Simulation summary

When CaPb4Te4Se in I4/m is calculated with GFN1-xTB (tight binding), the volume per atom is 28.5 A^3/atom.

When Fr2MgSeS in Ima2 is calculated with PBEsol, the volume per atom is 35.7 A^3/atom.

We ran PET-OMat-S (machine-learned potential) on tetragonal IrCoGa₂ in No. 123 and found that its volume per atom is 13.1 A^3/atom.

When trigonal CrV₂MoN₄ in No. 156 is calculated with r²SCAN, the volume per atom is 8.7 A^3/atom.

When monoclinic Ti₆VMoC₆N₂ in No. 6 is calculated with PBEsol, the volume per atom is 9.6 A^3/atom.

We ran r²SCAN on RuCuAl3 in I4mm and found that its volume per atom is 13.5 A^3/atom.

When rhombohedral Ta₂WB₆ in No. 166 is calculated with r²SCAN, the volume per atom is 9.0 A^3/atom.

We ran PBEsol on tetragonal Sc₂RuPd in No. 123 and found that its volume per atom is 16.5 A^3/atom.

When orthorhombic Ti₃SiO₈ in No. 71 is calculated with r²SCAN, the volume per atom is 9.8 A^3/atom.

When trigonal Ge₃SSe₅ in No. 157 is calculated with LDA, the volume per atom is 20.7 A^3/atom.

When rhombohedral Sc₃BiN in No. 166 is calculated with r2SCAN+SOC, the volume per atom is 18.0 A^3/atom.

When orthorhombic PdPtCuAl in No. 69 is calculated with PET-OMAD-S (machine-learned potential), the volume per atom is 13.5 A^3/atom.

We ran MACE-MPA-0 (machine-learned potential) on Ti5Cr in Cmmm and found that its volume per atom is 16.0 A^3/atom.

When monoclinic BiTeSe₄ in No. 10 is calculated with r2SCAN+D3(BJ), the volume per atom is 27.6 A^3/atom.

When triclinic Ge₃SiC₂ in No. 1 is calculated with MACE-MPA-0 (machine-learned potential), the volume per atom is 14.9 A^3/atom.

We ran r²SCAN on Ru4Pd2Ni2Si5Ge3 in Cm and found that its volume per atom is 13.9 A^3/atom.

When SrMn2F6 in C2/m is calculated with HSE06 (remark: not the ground state), the volume per atom is 16.0 A^3/atom.

When Fe5Si in P2/m is calculated with MACE-MPA-0 (machine-learned potential), the volume per atom is 11.5 A^3/atom.

When monoclinic HgZnSTe in No. 8 is calculated with r²SCAN, the volume per atom is 27.0 A^3/atom.

When monoclinic La₄CoCl₅ in No. 12 is calculated with r²SCAN, the volume per atom is 30.8 A^3/atom.

When U2AsN2 in P-3m1 is calculated with r²SCAN, the volume per atom is 17.4 A^3/atom.

When orthorhombic MgTa₂Se₃S in No. 31 is calculated with r²SCAN, the volume per atom is 19.9 A^3/atom.

When rhombohedral hexalithium uranate in No. 166 is calculated with MACE-MPA-0 (machine-learned potential), the volume per atom is 11.9 A^3/atom. In experiments on it, the volume is 11.35 Å³/atom (diffraction).

We ran r²SCAN on tetragonal LaSmN₂ in No. 123 and found that its volume per atom is 17.4 A^3/atom.

We ran PBEsol on hexagonal Zr₂Se in No. 194 and found that its volume per atom is 21.1 A^3/atom. Experiment gives Zr2Se (Pnnm) a volume of 19.98 Å³/atom (diffraction).

We ran r²SCAN on monoclinic Y₂CrMoCSi₂ in No. 8 and found that its volume per atom is 16.7 A^3/atom.

When LaTaN2O in Fmmm is calculated with HSE06, the volume per atom is 13.0 A^3/atom.

When monoclinic NiMoAlB₂ in No. 12 is calculated with r²SCAN, the volume per atom is 10.5 A^3/atom.

We ran SevenNet-0 (machine-learned potential) on tetragonal aluminium phosphide in No. 136 and found that its volume per atom is 21.3 A^3/atom.

We ran GAM on tetragonal LaYMg₅Cd in No. 123 and found that its volume per atom is 25.1 A^3/atom.

When elemental silicon is calculated with N12, the volume per atom is 19.3 A^3/atom. Measurements on it find a volume of 20.02 Å³/atom (diffraction).

We ran PET-MAD-S 1.6 (machine-learned potential) on monoclinic KCaBrI₂ in No. 11 and found that its volume per atom is 41.1 A^3/atom.